Simulation summary

[GW (G0W0 from HSE06)] CdMgS₂ (R3m, #160), +1% uniaxial strain along [0001], other dimensions held: calculated smallest direct gap = 3.498 eV
[HSEsol] SnZnAg₂S₃Se (P1, #1): calculated smallest direct gap = 1.429 eV
[SCAN] Ga5PAs4 (I-4m2), -1.6% biaxial strain in the (001) plane: calculated smallest direct gap = 0.951 eV; vs experiment: unstrained GaP0.2As0.8 (alloy, F-43m): band gap 1.65 eV (300 K, direct, electroreflectance)
[TPSSh] TiAuIn (F-43m): calculated smallest direct gap = 1.103 eV
[HSE06] MgAg2GeTe4 (I-42m): calculated smallest direct gap = 0.817 eV
[PBEsol+U] Ag2ZnGeTe4 (I-4), +3.6% shear strain between [100] and [001] (remark: doubtful: the gap is so narrow that the bands may be crossed or inverted): calculated smallest direct gap = 0.035 eV
[r2SCAN+D3(BJ)] Na2ZnO2 (I4/mmm): calculated smallest direct gap = 2.303 eV
[GW (G0W0 from r2SCAN)] GaVO4 (Fd-3m): calculated smallest direct gap = 5.288 eV
[MN12-SX] CaAgAsO4 (Cmcm): calculated smallest direct gap = 3.955 eV
[GW (G0W0 from HSE06)] Y₄Ba₃O₉ (R-3, #148): calculated smallest direct gap = 5.224 eV; vs experiment: Y4Ba3O9 (R3): band gap 5.59 eV (powder, diffuse reflectance)
[HLE17] InCaP (P3m1, #156): calculated smallest direct gap = 1.577 eV
[r2SCANh] magnesium boron nitride (Mg₃BN₃) (P4/mmm, #123), at 16 GPa: calculated smallest direct gap = 1.414 eV
[LAK] GaPtHfLi (F-43m, #216): calculated smallest direct gap = 2.262 eV
[HSE06] boron nitride (BN) (F-43m, #216), +1.2% uniaxial strain along [001]: calculated smallest direct gap = 10.53 eV, strain energy per atom = 2.016 meV atom⁻¹, σ_uniaxial (tensile > 0) = 9.293 GPa; vs experiment: BN (hexagonal (layered), P63/mmc): smallest direct gap 6.42 eV (film, 300 K, photocurrent excitation spectroscopy)
[HSE06] wurtzite CdSe (P63mc), -1.5% biaxial strain in the (11-20) plane, other dimensions held: calculated smallest direct gap = 1.641 eV; vs experiment: unstrained CdSe (P63mc): band gap 1.74 eV (300 K)
[HSE06] RbK2ScCl6 (R-3), +0.5% uniaxial strain along [11-20]: calculated smallest direct gap = 5.910 eV
[HSEsol] AlGe (P-1, #2) (remark: doubtful): calculated smallest direct gap = 0.963 eV
[PBEsol+D3] rocksalt cadmium sulphide, -0.5% uniaxial strain along [111] (remark: doubtful: the gap is so narrow that the bands may be crossed or inverted): calculated smallest direct gap = 2.018 eV; vs experiment: unstrained CdS (wurtzite, P63mc): band gap 2.5 eV
[evGW0@PBEsol] CdAgNaGeO₄ (I-4, #82): calculated smallest direct gap = 2.389 eV
[rev-vdW-DF2] Al5C3N (P63mc), +0.5% uniaxial strain along [11-20]: calculated smallest direct gap = 1.680 eV
[HISS] ScY₃O₆ (R-3, #148): calculated smallest direct gap = 7.037 eV
[optB88-vdW] AlCdSbSe (R3m, #160), -2% biaxial strain in the (0001) plane: calculated smallest direct gap = 0.395 eV
[PBE0] BiMgBaF (P4/nmm, #129): calculated smallest direct gap = 2.231 eV; vs experiment: band gap 0.9 eV (LaOAgS-type (1111) tetragonal, powder, diffuse reflectance)
[evGW0@r2SCAN] LiRb₂SbCl₆ (Fm-3m, #225): calculated smallest direct gap = 5.494 eV